DFT results

| Formula | Symmetry | System | Method | Remark | Result | measured |
|---|---|---|---|---|---|---|
| NaGaGeO4 | I-4, no. 82 | - | PBEsol+D3(BJ) | doubtful: it relaxed to a cell whose proportions differ from the given one's by over 8% | atomic volume 14 Å³ per atom | - |
| rhenium hexachloride (ReCl6) | P-31m, no. 162 | - | PBEsol+SOC | - | density of states N(E) averaged over approximately EF ± 0.2 eV 0.676 states/eV per atom; max. atomic spin moment ms 0.511 μB; magnitude of the largest atomic orbital magnetic moment 0.155 μB | - |
| FeNiPt2 | P-1, no. 2 | - | r2SCAN | - | density of states N(E) averaged over approximately EF ± 0.2 eV 0.575 states/eV per atom; spin polarization P close to the Fermi level -51.22 %; max. atomic spin moment ms 3.403 μB | - |
| Al9Y3N2 | P-3m1 | on the lattice of Al9In3N2 | r2SCAN | - | density of states N(E) averaged over approximately EF ± 0.4 eV 0.409 states/eV per atom | - |
| ordered PbS0.2Se0.6Te0.2 | I4mm, no. 107 | - | LDA | - | computed Eg (direct) 0.484 eV | - |
| ZrTe2O6 | P-3m1, no. 164 | - | LDA | doubtful: it includes the strain energy of another functional's geometry | enthalpy of formation -2.1 eV atom⁻¹ | - |
| Ca3Al2In4 | C2/m, no. 12 | - | HSEsol | - | density of states N(E) averaged over approximately EF ± 0.2 eV 0.315 states/eV per atom | - |
| rocksalt yttrium antimonide | Fm-3m, no. 225 | - | HSE06 | - | atomic volume 30 Å³ per atom | volume 29.28 Å³/atom (diffraction) |
| YMn2C2 | I4/mmm | spins alternating (110) planes | r2SCAN | - | magnetic moment per atom 0.0 Bohr magnetons per atom | - |
| CH3F2NOS | P-1 | +2% biaxial strain in the (100) plane | r2SCAN+D4 | - | computed Eg (direct) 5.712 eV | - |
| Ta4NbGa3 | I4/mmm, no. 139 | - | MACE-MPA-0 (machine-learned potential) | - | atomic volume 17 Å³ per atom | - |
| In6PSb5 | Pmm2, no. 25 | - | PET-OMAD-S (machine-learned potential) | - | minimum optical phonon frequency ω_min at the Γ point (imaginary modes negative) 31.16 1/cm | - |